Li2PbNAs (P4/mmm, #123) by rSCAN (remark: doubtful) → lowest zone-centre optic mode frequency (negative when imaginary) -28.12 1/cm
Sn5O6 (P21/c), +2% uniaxial strain along [001] by HSE06@PBE → calculated minimum direct band gap 2.349 eV
cubic SrZrO3 (Pm-3m, #221) by DFT (LDA) → V/N 13.8 A^3/atom; vs lab value: SrZrO3 (Pnma): volume 13.79 Å³/atom (diffraction)
lithium zinc antimonide (LiZnSb) (P4/nmm, #129), under biaxial strain of +0.5% in the (100) plane by DFT (r2SCAN) → V/N 21.0 A^3/atom